Simulation summary

1. Bi2Te2O7 [C2/m, #12]: hybrid DFT (HSE06) mean atomic volume 17 Å^3/atom
2. LiAlP2S6 [C2/c]: HSE06+D3 mean atomic volume 21 Å^3/atom
3. Ge6TeSe3S2 [P1, #1]: rev-vdW-DF2 mean atomic volume 24 Å^3/atom
4. NdCuGa3 [I4mm, #107]: DFT (r2SCAN) mean atomic volume 18 Å^3/atom; vs lab value: volume 18.39 Å³/atom (293 K, diffraction)
5. BiSb3 [R-3m, #166]: PBEsol+D3 mean atomic volume 30 Å^3/atom
6. LiLuSTe [P3m1]: r2SCAN+D3(BJ)+SOC mean atomic volume 25 Å^3/atom
7. HfTeHI [R3m, #160]: SevenNet-l3i5+D3(BJ) (machine-learned potential) mean atomic volume 21 Å^3/atom
8. Hf4TiW [Amm2, #38]: DFT-PBEsol mean atomic volume 20 Å^3/atom
9. V4AuC2S [P-6m2, #187]: r2SCAN+D3(BJ)-ATM mean atomic volume 12 Å^3/atom
10. V2Se3SH2 [Pm, #6]: rev-vdW-DF2 mean atomic volume 15 Å^3/atom
11. WMo3P6Sb2 [Cm]: hybrid DFT (HSE06) mean atomic volume 16 Å^3/atom
12. Ti2CoIn [P-1, #2]: DFT (r2SCAN) mean atomic volume 17 Å^3/atom
13. Ni3Al2AgCu9 [Cm, #8]: DFT-PBEsol mean atomic volume 12 Å^3/atom
14. RbK2Br3 [P1, #1]: DFT-PBEsol mean atomic volume 37 Å^3/atom
15. Co2AgSb4 [C2/m, #12]: hybrid DFT (HSE06) mean atomic volume 20 Å^3/atom
16. Sr3AsSb [Pmmn, #59]: optB88-vdW mean atomic volume 35 Å^3/atom